Computed values

Task: estimate the PBEsol result for Y2InGaO6 in P-6m2 (+2% uniaxial deformation along [11-20]).
Answer: orientationally averaged effective hole mass (harmonic average) 1.136 mₑ, strain energy per atom 2.422 meV/atom and longitudinal stress in uniaxial tension (+) or compression (−) 2.930 GPa

Task: estimate the SevenNet-l3i5 (machine-learned potential) result for Fe3Ni3AlSb in Amm2.
Answer: bulk elastic modulus 159 GPa

Q: What does PBEsol give for GaAlAs2 in P3m1?
A: The V/N is 22.8 Å3/atom.

Q: What does GFN1-xTB (tight binding) give for Ru7Rh in Amm2 ([001]–[100] shear strain: +3.6%)?
A: The strain energy per atom is 7.592 meV/atom and the shear stress σ_s is 4.811 GPa.

Task: estimate the SCAN result for V2ZnAl in P4/mmm (lattice fixed to that of Mn2ZnAl).
Answer: electronic density of states near the Fermi level (within about 0.2 eV) 0.596 states/eV per atom and mean Fermi speed 3.491 10⁵ m/s

Q: What does r2SCAN give for alpha-Si3N4 (-1% equibiaxial strain in (0001))?
A: The calculated E_g^dir is 5.527 eV.
Experiment gives unstrained Si3N4 (P31c) an optical gap of 5.6 eV (powder, diffuse reflectance edge).

Q: What does PET-MAD-S 1.6 (machine-learned potential) give for BaGa2H2 in P-3m1 (+3% uniaxial deformation along [0001]) (remark: without LO-TO splitting)?
A: The ω_max(Γ) is 1459 cm-1.

Q: What does PBEsol give for GaScO3 in R-3 (-0.75% uniaxial deformation along [11-20])?
A: The strain energy per atom is 0.436 meV/atom and the longitudinal stress in uniaxial tension (+) or compression (−) is -1.569 GPa.

Task: estimate the PBE result for Cd4S3Se in P3m1 (-1% equibiaxial strain in (0001)).
Answer: V/N 26.7 Å3/atom

Q: What does PET-MAD-S 1.6+D3(BJ) (machine-learned potential) give for marcasite RuP2?
A: The modulus of rigidity (Hill average) is 129.3 GPa, the VRH-averaged elastic modulus E is 300.6 GPa, the Poisson's ratio (Voigt–Reuss–Hill average) is 0.163, the longitudinal sound velocity v_l (polycrystalline) is 7.141 km s⁻¹, the isotropic aggregate V_S is 4.533 km s⁻¹ and the Debye temperature (elastic) is 610.9 K.

Q: What does revPBE+D3(BJ) give for Au4GaSn in R3?
A: The electronic density of states near the Fermi level (within about 0.2 eV) is 0.297 states/eV per atom.

Task: estimate the PBEsol result for Ga6N5P in P3m1.
Answer: V/N 12.6 Å3/atom

Q: What does MACE-MPA-0+D3(BJ) (machine-learned potential) give for Cs3BiCl6 in Fm-3m?
A: The V/N is 41.1 Å3/atom.
In the lab, Cs3BiCl6 (C2/c) shows a volume of 36.04 Å³/atom (diffraction).

Task: estimate the PBEsol result for LaYNb2O8 in C2 (+4.5% biaxial strain in the (010) plane, other dimensions held).
Answer: mean NN distance 1.984 Å, minimum first-shell distance around O 1.862 Å and largest O–ligand distance in the first coordination shell 1.928 Å

Task: estimate the r2SCAN result for Zn2Bi in I4_1/amd.
Answer: electronic density of states near the Fermi level (within about 0.2 eV) 0.416 states/eV per atom

Task: estimate the MS2 result for Na2SrGeS4 in I-42m.
Answer: calculated E_g^dir 3.047 eV
In the lab, Na2SrGeS4 (R3c) shows a band gap of 3.8 eV (powder, optical absorption edge).

Q: What does revPBE give for BaTiGe in P4/nmm (+0.8% equibiaxial strain in (001))?
A: The electronic density of states near the Fermi level (within about 0.2 eV) is 1.182 states/eV per atom.

Q: What does RPBE give for Ag5CuSn2 in Pm (-1% uniaxial deformation along [001])?
A: The electronic density of states near the Fermi level (within about 0.2 eV) is 0.253 states/eV per atom.

Q: What does WC give for Hf2TiVO8 in P2/m (+4.5% shear strain between [001] and [010])?
A: The magnetization M is 0.08 μB per atom.

Q: What does r2SCAN+rVV10 give for V3ReS4Se4 in P-6m2?
A: The electronic density of states near the Fermi level (within about 0.4 eV) is 0.344 states/eV per atom, the spin polarization ratio near the Fermi energy is -1.28 % and the largest atomic spin magnetic moment is 1.043 Bohr magnetons.

Task: estimate the PBE+D3(BJ) result for α-PtO2 in P6_3mc (-3% uniaxial deformation along [1-100]).
Answer: strain averaged over the two transverse directions 1.010 %

Q: What does PBEsol give for Zr3TiSe8 in Pmm2?
A: The calculated band gap is 0.19 eV.

Q: What does SevenNet-0 (machine-learned potential) give for Cu3Sc2AlO6 in C2/m (remark: without LO-TO splitting)?
A: The ω_max(Γ) is 680 cm-1.

Q: What does LDA give for ScB3As4 in Imm2 (at p = 3 GPa)?
A: The electronic density of states near the Fermi level (within about 0.2 eV) is 0.545 states/eV per atom.

Q: What does optB88-vdW give for Na2Cd3Se4 in P-43m?
A: The CBM effective mass is 0.10 mₑ.

Task: estimate the rSCAN result for Ba3WS6 in Fm-3m.
Answer: calculated E_g^dir 0.360 eV

Q: What does LDA give for VPtNi2Si4 in Pm?
A: The calculated band gap is 0.00 eV.

Q: What does SevenNet-l3i5 (machine-learned potential) give for Pt2NiAg2Cu7 in Pmm2 (+2% equibiaxial strain in (001))?
A: The strain energy per atom is 4.388 meV/atom and the average of the two in-plane principal stresses (tension taken as positive) is 2.454 GPa.

Task: estimate the CHGNet 0.3.0+D3(BJ) (machine-learned potential) result for LaYTaNbO8 in P2 ((001)-plane biaxial strain: +1.5%, cell clamped out of plane).
Answer: strain energy per atom 4.703 meV/atom and average of the two in-plane principal stresses (tension taken as positive) 3.565 GPa

Q: What does PBE give for L10 TiRh (+2.4% equibiaxial strain in (001))?
A: The V/N is 15.1 Å3/atom.
Experimentally, unstrained TiRh (P4/mmm) has a volume of 14.95 Å³/atom (diffraction).

Q: What does PBEsol give for Pb2SSe in C2/m (remark: without LO-TO splitting)?
A: The ω_max(Γ) is 203 cm-1.

Q: What does PBEsol give for Ag3CuNi2Sn2 in Pm (-1% equibiaxial strain in (001))?
A: The electronic density of states near the Fermi level (within about 0.4 eV) is 0.408 states/eV per atom, the strain energy per atom is 1.434 meV/atom and the average of the two in-plane principal stresses (tension taken as positive) is -1.558 GPa.